Calculated properties

compound & space group & method & volume [Å3/atom] & lab value \\
\hline
Sn2Pd & I4/mcm & r2SCAN meta-GGA & 21.1 & Sn2Pd (I41/acd): volume = 21.37 Å³/atom (diffraction) \\
NaTlTa2O7 & Imma & r2SCAN+rVV10 & 12.8 & - \\
SrCa14EuO32 & Cm & r2SCAN meta-GGA & 12.2 & - \\
RhZn2TlSe4 & P-3m1 & HSE06 hybrid DFT & 23.1 & - \\
RhCo2W & Cmcm & r2SCAN meta-GGA & 12.5 & - \\
Mg22Tb6Li & R3m & r2SCAN meta-GGA & 24.7 & - \\
HfBaNaSbO6 & P4_2/nnm & HSE06 hybrid DFT & 13.3 & - \\
Bi4Pb3Pt3 & P4/m & r2SCAN meta-GGA & 26.3 & - \\